Compound & Space group & System & measured & Method & Remark & Result \\
\hline
Rb2YScSe4 & P2/m & +1.2% uniaxial strain along [001] & - & GW (G0W0 from PBEsol) & - & calculated direct gap Eg,dir 3.014 eV \\
Rh2Ni3 intermetallic & Immm, orthorhombic & - & - & DFT (PBEsol) & - & formation energy from the elements 0.1 eV per atom \\
ZnH2CdO2Cl2 & P3m1, trigonal & - & - & r²SCAN+D4 & - & lowest Γ-point phonon frequency excluding acoustic modes (imaginary reported as negative) 35.23 cm-1; direction-averaged optical dielectric constant 3.391; orientationally averaged refractive index in the long-wavelength limit 1.842; signed birefringence (nε − nω) -0.077 \\
ScPt2Sn intermetallic & P4/mmm, tetragonal & - & - & DFT (PBEsol) & - & C44 47.49 GPa; unscreened plasma energy averaged over polarisation directions 5.574 eV; free-carrier plasma energy in the ab plane 4.570 eV; ωp ∥ c 7.173 eV; directionally averaged resistivity–mean free path product 10.95 10⁻¹⁶ Ω m²; product of resistivity and electron mean free path in the ab plane 13.85 10⁻¹⁶ Ω m² \\
NiCdC2O6 & R-3, rhombohedral & - & - & DFT-LDA & - & magnetic moment 0.2 μB per atom \\
magnesium zinc cadmium chloride (Mg3Zn2CdCl6) & C2/m, monoclinic & - & - & DFT (PBEsol) & doubtful: it relaxed to a cell whose proportions differ from the given one's by over 8% & calculated electronic band gap 0.3 eV \\
V2Sn intermetallic & I4/mmm, tetragonal & pressurized to 6 GPa & - & DFT-LDA & - & lowest Γ-point phonon frequency excluding acoustic modes (imaginary reported as negative) 190.0 cm-1 \\
Ti3Mn intermetallic & Immm, orthorhombic & - & - & DFT (PBEsol) & - & lowest Γ-point phonon frequency excluding acoustic modes (imaginary reported as negative) 92.95 cm-1 \\
RuAgZnSn intermetallic & F-43m, cubic & keeping the RuRhZnSn lattice & - & OFR2 & - & density of states N(E) averaged over approximately EF ± 0.2 eV 0.511 states/eV per atom; average Fermi velocity 6.202 10⁵ m/s \\
GaAlCuAgTe4 & I-4, tetragonal & - & - & GAM & - & average volume per atom 32 Å³ per atom \\
MgZrIrAl & F-43m & - & - & hybrid DFT (HSE06) & - & average volume per atom 16 Å³ per atom \\
cesium beryllium arsenide (Cs4BeAs2) & R-3m, rhombohedral & - & - & hybrid DFT (HSE06) & without LO-TO splitting & ω_max(Γ) 772 cm-1 \\
cesium potassium palladium carbide (CsKPdC2) & P3m1, trigonal & - & - & MACE-MPA-0 (machine-learned potential) & without LO-TO splitting & ω_max(Γ) 1861 cm-1 \\
magnesium gallium selenide (MgGa2Se4) & P-42m, tetragonal & - & MgGa2Se4 (defect chalcopyrite-like, tetragonal, I-4): band gap = 2.96 eV (powder, 300 K, UV-Vis-NIR diffuse reflectance) & WC & - & calculated direct gap Eg,dir 1.236 eV \\
sodium indium oxide (NaInO2) & I-42d, tetragonal & - & - & DFT (PBEsol) & doubtful: it relaxed to a cell whose proportions differ from the given one's by over 8% & εs 8 \\
InGaNAs & P3m1 & - & - & MACE-MPA-0 (machine-learned potential) & without LO-TO splitting & ω_max(Γ) 539 cm-1 \\
Mo3SnS6Te2 & P3m1, trigonal & - & - & HSE06+D3(BJ) & - & average volume per atom 19 Å³ per atom \\
TaWNbRu & F-43m & - & - & AM05 & - & density of states N(E) averaged over approximately EF ± 0.2 eV 0.564 states/eV per atom \\
Hf2CSb & R-3m, rhombohedral & keeping the Ti2CSb lattice & - & DFT (PBEsol) & - & electron-phonon resistivity at 300 K 20 μΩ cm \\
W3Fe5 intermetallic & P4/mmm, tetragonal & - & - & hybrid DFT (HSE06) & - & density of states N(E) averaged over approximately EF ± 0.2 eV 0.286 states/eV per atom; spin polarisation of the electronic states near the Fermi level 21.75 %; Hill shear modulus 89.51 GPa; Young's modulus E in the Hill approximation 234.4 GPa; C11 325.1 GPa; C12 149.2 GPa \\
Al3NAs2 & I-4m2, tetragonal & pressurized to 16 GPa & - & DFT (PBEsol) & doubtful: two programs disagree under PBEsol & direction-averaged lattice contribution to the thermal conductivity at 300 K 4.079 W/(m K); lattice thermal conductivity κ⊥ (normal to c) at 300 K 5.274 W/(m K); directionally averaged lattice thermal conductivity at 300 K without isotope scattering 4.079 W/(m K) \\
La2AlGe & Amm2 & - & - & DFT (PBEsol) & - & density of states N(E) averaged over approximately EF ± 0.2 eV 0.962 states/eV per atom; average Fermi velocity 2.482 10⁵ m/s \\
Sr3Sb2O8 & R-3m, rhombohedral & - & - & HISS+SOC & - & electron effective mass m* 0.42 m_e \\
AgAu5In & Cm & - & - & PET-OMAD-S (machine-learned potential) & - & bulk modulus B0 135 GPa \\
tetragonal SiS2 & I-42d & +0.8% biaxial strain in the (100) plane & unstrained SiS2 (I-42d): volume = 21.34 Å³/atom (diffraction) & DFT (PBEsol) & - & average volume per atom 22 Å³ per atom \\
thallium vanadium sulfide (Tl3VS4) & I-43m, cubic & - & - & DFT (PBEsol) & - & formation energy from the elements -0.6 eV per atom \\
ordered In0.8Ga0.2P & I-4, tetragonal & - & - & DFT (PBEsol) & - & average volume per atom 24 Å³ per atom \\
strontium scandium gold oxide (Sr2ScAuO6) & Fm-3m, cubic & - & - & hybrid DFT (HSE06) & doubtful & directionally averaged hole effective mass (harmonic mean) 2.416 m_e \\
La3SbTe2 & Immm, orthorhombic & - & - & DFT-LDA & doubtful: it includes the strain energy of another functional's geometry & formation energy from the elements -1.5 eV per atom \\
1T-SiTe2 & - & keeping the AsTe2 lattice & - & rMS-RPBEl & - & calculated electronic band gap 0.0 eV \\
Sn2Pt2S2Te5Se & Cm & - & - & hybrid DFT (HSE06) & - & calculated electronic band gap 0.0 eV \\
Y4S3O4 & Amm2, orthorhombic & - & - & hybrid DFT (HSE06) & doubtful: it includes the strain energy of another functional's geometry & formation energy from the elements -3.1 eV per atom \\